With PBE+D3(BJ), we obtain for an ultrathin sheet of tetragonal SnO (4 ML) an energy of cleavage of 0.6 J/m2. With MACE-MPA-0 (machine-learned potential), we obtain for Ti₂Ni₂GeSi (Pmn2₁) a modulus of rigidity (Hill average) of 79.90 GPa, a Young's modulus (Voigt–Reuss–Hill average) of 205.6 GPa, a Poisson's ratio (Voigt–Reuss–Hill average) of 0.287, an isotropic aggregate V_P of 6.492 km s⁻¹, a v_t (polycrystal) of 3.550 km s⁻¹ and a Debye characteristic temperature from elastic data of 492.5 K. Calculations on LaIrGe₃ (I4mm) with GGA-PBE yield an average DOS within approximately ±0.2 eV of the Fermi level of 0.316 states/eV per atom. With GGA-PBEsol, we obtain for neutral V_Ni in CoNiSi₄ (Pmmn) (24-atom supercell, referenced to the pure elements) an E_form of 2.6 eV. With r2SCAN+rVV10, we obtain for a (0001)-oriented surface of Fe₂S₃ (R-3c) (4.6-Å-thick slab) (remark: doubtful: it includes the strain energy of another functional's geometry) an E_surf of 1.2 J/m2. With rSCAN, we obtain for Ga_Sn (site 3 of 6) in Sn₆C₅Ge (P3m1) (with 16.7% gallium) an average DOS within approximately ±0.4 eV of the Fermi level of 0.090 states/eV per atom. With r2SCAN meta-GGA, we obtain for a (11-20)-oriented surface of In₂Ga₂PAs₃ (R3m) (6.1-Å-thick slab) (remark: doubtful: it includes the strain energy of another functional's geometry) an E_surf of 0.6 J/m2. Calculations on a (100)-oriented surface of BaFe₂S₄ (I4/m) (7.3-Å-thick slab) with r2SCAN+rVV10 (remark: doubtful) yield an average DOS within approximately ±0.2 eV of the Fermi level of 0.947 states/eV per atom. With r2SCAN meta-GGA, we obtain for WTaS₃Se (Pm) a calculated bandgap of 0.0 eV. With DFT-LDA, we obtain for a (110)-oriented surface of zinc-blende GaP (F-43m) (5.8-Å-thick slab) an ionization potential of 5.6 eV. When it is measured, the ionisation energy is 6.01 eV ((110) face). With PBEsol+D3(BJ), we obtain for an ultrathin sheet of H₃OF (Pnma) (1L) an ionization potential of 8.8 eV. Calculations on the (010) surface of Na3AlGeSe (Ima2) (20.6 Å film) with GGA-PBEsol yield an E_surf of 0.3 J/m2. With GFN1-xTB (tight binding), we obtain for In₆N₅P (P3m1) a modulus of rigidity (Hill average) of 23.91 GPa, a Young's modulus (Voigt–Reuss–Hill average) of 64.46 GPa, a second-order elastic constant C11 of 103.7 GPa, a second-order elastic constant C12 of 51.86 GPa, a second-order elastic constant C13 of 50.59 GPa and a second-order elastic constant C33 of 124.2 GPa. With GGA-PBEsol, we obtain for a (11-20)-oriented surface of Hg₄ZnSeTe₄ (R3m) (4.5-Å-thick slab) an ionization potential of 5.1 eV. Calculations on ZrPtNiSi₂ (F222) with r2SCAN meta-GGA yield a volume per atom of 15 Å³/atom. With PBE+D3(BJ), we obtain for SiGe₃C₂O₄ (C2) a theoretical density of 4.700 g cm⁻³, an average distance from each atom to its closest neighbor of 1.785 angstrom, a unit-cell parameter a of 4.365 angstrom, a length of lattice vector b of 12.39 angstrom, a c of 4.365 angstrom and an interaxial angle β in the conventional cell of 90.14 degrees.